Lattice constant c: calculated and measured

Ba3CrO5 (I4/mcm)
- calculated, PBE+U: 11.82 Å
- calculated, DFT (r2SCAN): 11.72 Å
- lab: 11.67 Å (Guinier powder XRD)

Lu2CoGa8 (P4/mmm)
- calculated, DFT (PBE): 10.98 Å
- calculated, DFT (r2SCAN): 10.87 Å
- lab: 10.87 Å (Ho2CoGa8 type)
- lab: 10.903 Å (tetragonal Ho2CoGa8 type, powder XRD)

LiO2Cl (P42/ncm)
- calculated, HSE06+D3: 10.2 Å
- calculated, rev-vdW-DF2: 10.06 Å
- lab: 10.298 Å (293 K, diffraction)

β-SrSi2
- calculated, DFT (PBEsol): 13.74 Å
- calculated, DFT (r2SCAN): 13.82 Å
- calculated, DFT (PBE): 13.83 Å
- lab: 13.842 Å (diffraction)

CaGa2 (P63/mmc)
- calculated, DFT (PBE): 7.379 Å
- calculated, DFT (PBEsol): 7.206 Å
- calculated, DFT (r2SCAN): 7.366 Å
- lab: 7.392 Å (Guinier powder XRD)

zircon-type BNbO4
- calculated, DFT (PBEsol): 5.472 Å
- calculated, DFT (r2SCAN): 5.474 Å
- calculated, DFT (PBE): 5.505 Å
- lab: 5.476 Å (zircon type)

SbCu (P63/mmc)
- calculated, DFT (r2SCAN): 5.092 Å
- lab: 5.193 Å (NiAs type, 298 K)

CsNiI3 (P63/mmc)
- calculated, DFT (r2SCAN): 6.756 Å
- lab: 6.657 Å (100 K, diffraction)